Calculated properties

We ran WC on ZrMoCN (R3m) and found that its density of states within about 0.2 eV of the Fermi level is 0.385 states/eV per atom and its mean Fermi velocity is 4.847 10⁵ m/s.

We ran HSE06 on CoPd3In2 (Cm) (with the lattice vectors of CoCu3In2) and found that its magnetic moment is 0.31 μB/atom.

We ran r²SCAN+D3(BJ) on C6H14Cl4CoSb2 (P21/c) and found that its formation energy is -0.21 eV/atom.

We ran LDA on Ag2ZnBr2I2 (P1) and found that its electron effective mass is 0.20 m_e.

When ordered Mo0.5W0.5Ir3Ge4 (R3) is calculated with r²SCAN, the density of states within about 0.4 eV of the Fermi level is 0.437 states/eV per atom.

We ran SCAN on cuprokalininite (CuCr2S4) (Fd-3m symmetry before optimization) and found that its magnetic moment is 0.74 μB/atom. In the lab, it shows a saturation moment per atom of 0.7143 μB (thiospinel).

When MgTiCl6 (R-3) is calculated with TASK, the calculated band gap is 2.59 eV.

When CaFePtSi2 (I-4m2) is calculated with PBEsol+SOC, the density of states within about 0.2 eV of the Fermi level is 0.436 states/eV per atom.